## Li2O (Fm-3m), gap: HSE06, wavelength: 355, thickness: 500
r2SCAN with independent particles and HSE06's gap results
spread of the absorption onset energy E_onset between polarisations: 0.00 eV
abs. coeff. (355 nm): 0.00 per μm
maximum theoretical power conversion efficiency (PCE) of a solar absorber layer 500 nm thick: 0.0 %
ε∞ (IPA): 2.60
V-number: 54.0
observed: electronic permittivity 2.68 (infrared reflectivity)

## Pb3Hf2O10 (Pbcn), gap: G0W0, wavelength: 589, thickness: 500
r2SCAN with independent particles and G0W0's gap results
spread of the absorption onset energy E_onset between polarisations: 0.19 eV
abs. coeff. (589 nm): 4.34 per μm
maximum theoretical power conversion efficiency (PCE) of a solar absorber layer 500 nm thick: 24.2 %
ε∞ (IPA): 5.30